Computed values

compound  space group  case  functional  remark  highest zone-center phonon frequency [cm⁻¹]  experiment
Ag2MgSiS4  Pmn21  -  PET-OMAD-S (machine-learned potential)  without LO-TO splitting  517  -
CrCo5 intermetallic  P4/mmm, no. 123  -  MEAM (force field)  without LO-TO splitting  240  -
SrPO3  I4/mmm, no. 139  -  PBEsol  without LO-TO splitting  670  -
In2Pb intermetallic  Fm-3m, no. 225  -  PET-OMat-S (machine-learned potential)  without LO-TO splitting  79  -
Co2Pt3Ni3 intermetallic  Pm, no. 6  -  PET-OMat-S (machine-learned potential)  without LO-TO splitting  237  -
Fe2Ru9Cu intermetallic  P4/mmm, no. 123  -  PET-OMat-S (machine-learned potential)  without LO-TO splitting  238  -
Ta2Nb3Pt intermetallic  Cmmm, no. 65  -  MACE-MPA-0 (machine-learned potential)  without LO-TO splitting  189  -
C30H32N2O2  P-1  at 1 GPa  PET-MAD-S 1.6+D3(BJ) (machine-learned potential)  without LO-TO splitting  3187  -
ScSeS  P-1  -  r²SCAN  without LO-TO splitting  306  -
Cr5Fe intermetallic  Cmmm, no. 65  -  PET-OMat-S (machine-learned potential)  without LO-TO splitting  307  -
hafnium silicate  Cmmm, no. 65  -  PBEsol  without LO-TO splitting  853  HfSiO4 (I41/amd): highest zone-centre phonon = 1022 cm⁻¹ (powder, Raman spectroscopy)
hcp copper  -  -  r²SCAN  without LO-TO splitting  255  -
titanium zinc carbide (Ti8ZnC4)  I4/m, no. 87  -  PET-OMAD-S (machine-learned potential)  without LO-TO splitting  689  -
CdAl7 intermetallic  Fm-3m, no. 225  -  GAM  without LO-TO splitting  361  -
AlB5N6  P3m1  at 3 GPa  PBEsol  without LO-TO splitting  1255  -
LuSc5Se4Te4  P-1, no. 2  -  MACE-MPA-0 (machine-learned potential)  without LO-TO splitting  210  -
Cu2CaSiSSe3  Cm, no. 8  -  PET-OMat-S (machine-learned potential)  without LO-TO splitting  470  -
Li2ZnBr2I2  P1  -  r²SCAN  without LO-TO splitting  324  -
MgVRh4Ga2  P4/mmm  -  MACE-MPA-0 (machine-learned potential)  without LO-TO splitting  300  -
Eu2HgSeTe2  I4/mmm, no. 139  -  SevenNet-l3i5 (machine-learned potential)  without LO-TO splitting  158  -
NbNi7  P-6m2  -  HSE06  without LO-TO splitting  286  -
ScIn2Al2Sb5  R3m  -  PET-OMAD-S (machine-learned potential)  without LO-TO splitting  310  -
TaSi5Ge6  C222, no. 21  -  GFN1-xTB (tight binding)  without LO-TO splitting  331  -
lead cadmium sulfide (PbCd5S6)  P3m1, no. 156  -  PET-OMat-S (machine-learned potential)  without LO-TO splitting  286  -
Nb6NiBi2 intermetallic  P-62m, no. 189  -  PET-OMat-S (machine-learned potential)  without LO-TO splitting  246  -
ordered Cs0.5Na0.5O4Br0.5Cl0.5  R3m, no. 160  -  MACE-MPA-0+D3(BJ) (machine-learned potential)  without LO-TO splitting  1063  -
lithium iron phosphide (Li4FeP2)  Immm, no. 71  -  MACE-MPA-0 (machine-learned potential)  without LO-TO splitting  418  -
WS2  -  sheet  Stillinger-Weber (force field)  without LO-TO splitting  486  -
barium strontium zirconium oxide (Ba2SrZr3O9)  Pmm2, no. 25  -  SevenNet-0 (machine-learned potential)  without LO-TO splitting  753  -
indium bismuth selenide (In2BiSe)  R-3m, no. 166  -  MACE-MPA-0 (machine-learned potential)  without LO-TO splitting  102  -
W5Mn3 intermetallic  I4/mmm, no. 139  -  HSE06  doubtful; without LO-TO splitting  239  -
Y3Sc3Al2N8  R3m  -  PBEsol  without LO-TO splitting  662  -